When Pb4SSe2Te (R3m) (at 4 GPa) is calculated with r2SCAN+rVV10, the computed smallest direct gap is 0.469 eV.
When Sr2TiSnO6 (#87) is calculated with PBEsol+SOC, the computed smallest direct gap is 3.098 eV.
When LuZnPO (#166) (lattice fixed to that of LaZnPO) is calculated with Hartree-Fock+SOC, the computed smallest direct gap is 7.036 eV.
When Cs2Hg3Ti2S8 (P-1) is calculated with HSE12s, the computed smallest direct gap is 3.152 eV.
We ran TASK on lead titanium oxide (#11) and found that its computed smallest direct gap is 3.919 eV.
When Cd2InAl3O8 (R-3m) is calculated with GW (G₀W₀@HSE06), the computed smallest direct gap is 4.369 eV.
Measurements on unstrained InGaO3 (β-Ga2O3 type, C2/m) find a band gap of 3.3 eV (approximate). We ran r2SCAN+D3(BJ)-ATM on InGaO3 (#161) ((0001) in-plane biaxial strain of -0.75%) and found that its computed smallest direct gap is 2.573 eV.
As measured, unstrained SiO2 (P42/mnm) has an optical gap of 8.75 eV (single crystal, 290 K, optical absorption threshold). We ran DFT-HSE06 on β-cristobalite silicon dioxide (#122) ((100) in-plane biaxial strain of +1.5%) and found that its computed smallest direct gap is 7.410 eV, its energy relative to the unstrained cell is 1.853 meV/atom and its mean in-plane stress, positive in tension is 1.603 GPa.
When Ba3In4O9 (#148) is calculated with GW (G₀W₀@HSE06), the computed smallest direct gap is 3.397 eV.
We ran DFT-HSE06 on Cs2K2ZnP2 (#166) ((11-20) in-plane biaxial strain of -0.75%) and found that its computed smallest direct gap is 1.925 eV.
When magnesium sulphide (#136) is calculated with DFT-HSE06, the computed smallest direct gap is 4.494 eV.
We ran SCAN0 on ScCuSe2 (C2/m) and found that its computed smallest direct gap is 2.501 eV.
In experiments on unstrained SnO (P4/nmm), the smallest direct gap is 2.5 eV. We ran HISS on SnO (Pmn21) (+2.25% shear strain between [100] and [010]) and found that its computed smallest direct gap is 3.050 eV.
We ran PBEsol+D3(BJ) on MgGa2GeN4 (I-42m) and found that its computed smallest direct gap is 2.163 eV.
When CsCd4As3 (#123) is calculated with DFT-HSE06, the computed smallest direct gap is 0.821 eV.
We ran HSE06+D3(BJ) on NaZnCl3 (#36) and found that its computed smallest direct gap is 5.650 eV, its hole mass (harmonic mean over directions) is 1.422 m_e, its shear modulus (Hill average) is 7.02 GPa, its Young's modulus (Hill average) is 18.79 GPa and its Poisson's ratio (Hill average) is 0.338.
When ordered Ga0.2Al0.8P (#119) (lattice fixed to that of GaAl4As5) is calculated with DFT-HSE06, the computed smallest direct gap is 2.500 eV.
Measurements on unstrained MoTe2 (P63/mmc) find a smallest direct gap of 1.06 eV (spectroscopic ellipsometry). When 2H-MoTe2 (P63/mmc) (+1% uniaxial strain along [0001]) is calculated with DFT-HSE06, the computed smallest direct gap is 1.422 eV.
We ran DFT-HSE06 on AlB4N5 (#44) (external pressure of 12 GPa) and found that its computed smallest direct gap is 4.713 eV.
We ran DFT-HSE06 on Ca2SnF8 (C2/m) (+1.5% shear strain between [010] and [001]) and found that its computed smallest direct gap is 7.080 eV.
When Sc4Ga3N7 (#160) (lattice fixed to that of Sc4In3N7) is calculated with DFT-PBEsol, the computed smallest direct gap is 1.225 eV.
We ran DFT-HSE06 on CdZn5O6 (P3m1) and found that its computed smallest direct gap is 1.717 eV.
We ran DFT-HSE06 on Zn2Ge2P3Sb (C2) and found that its computed smallest direct gap is 1.447 eV and its hole mass (harmonic mean over directions) is 0.187 m_e.
When KH3N3C3O3Cl (R3m) is calculated with DFT-PBEsol (remark: doubtful: it relaxed to a cell whose proportions differ from the given one's by over 8%), the computed smallest direct gap is 4.784 eV.
Experiment gives unstrained SnSe2 (CdI2 type, P-3m1) a smallest direct gap of 1.97 eV (single crystal, 77 K, allowed direct transitions, optical absorption edge). When 1T-tin(IV) selenide (+3% shear deformation between [11-20] and [1-100]) is calculated with HSE06+D3, the computed smallest direct gap is 1.950 eV, the energy relative to the unstrained cell is 3.560 meV/atom and the shear stress is 1.197 GPa.
We ran DD-RSH-CAM on Cs4AuAgAs2 (C2/m) and found that its computed smallest direct gap is 2.003 eV.
When ordered Mg0.5Zn0.5S (#156) (+2.4% equibiaxial strain in (0001), other strain components zero) is calculated with DFT-HSE06, the computed smallest direct gap is 3.439 eV.
We ran GW (G₀W₀@HSE06) on CdSnZn2Te4 (#82) (uniaxial strain ε = +1.5% along [001]) and found that its computed smallest direct gap is 2.001 eV.
We ran HSEsol on SnCl3 (#12) (external pressure of 8 GPa) (remark: doubtful: the cells may differ in a second way, such as a distortion that only some of them made, so their differences needn't come from the stated change) and found that its computed smallest direct gap is 2.615 eV.
We ran DFT (LDA) on Ca6SnS8 (Fm-3m) and found that its computed smallest direct gap is 1.009 eV.
We ran DFT-HSE06 on WAlS4 (#12) and found that its computed smallest direct gap is 1.125 eV.
We ran SCAN+rVV10 on InMoO4F (#12) (under uniaxial strain of +3% in the [001] direction, other dimensions fixed) and found that its computed smallest direct gap is 4.418 eV.